Q: What does DFT (LDA) give for HfTa3C4 [Pm-3m, cubic]?
A: The volume is 11 Å³/atom.

Q: What does PET-OMat-S (machine-learned potential) give for ordered PbS0.8Te0.2 [R-3m, rhombohedral]?
A: The volume is 29 Å³/atom.

Q: What does PBEsol+D3(BJ) give for Sn2Sb2Se5 [Cm, monoclinic]?
A: The volume is 26 Å³/atom.

Q: What does hybrid DFT (HSE06) give for CaPdO3 [R-3]?
A: The volume is 12 Å³/atom.

Task: estimate the DFT (PBEsol) result for Fe3PtCo2 [Cmmm, orthorhombic].
Answer: volume 12 Å³/atom

Q: What does SCAN+rVV10 give for Pb5ZnSe2Te4 [P3m1, trigonal]?
A: The volume is 39 Å³/atom.

Q: What does PET-MAD-S 1.6 (machine-learned potential) give for Be2HgSSe2 [Cmc21]?
A: The volume is 19 Å³/atom.

Task: estimate the bond-order (force field) result for ZnTe [P6422] (-0.8% uniaxial strain along [1-100]) (remark: doubtful: it relaxed to a cell whose proportions differ from the given one's by over 8%).
Answer: volume 25 Å³/atom
In experiments on unstrained ZnTe (F-43m), the volume is 28.08 Å³/atom (diffraction).

Q: What does DFT (PBEsol) give for MgYZn4 [Immm]?
A: The volume is 18 Å³/atom.

Task: estimate the r2SCAN+SOC result for Y2SiSe [P4/mmm].
Answer: volume 24 Å³/atom

Task: estimate the hybrid DFT (HSE06) result for HfSi2C3 [P3m1, trigonal].
Answer: volume 12 Å³/atom

Task: estimate the DFT (r2SCAN) result for Sc3Sb [Pm-3n, cubic].
Answer: volume 23 Å³/atom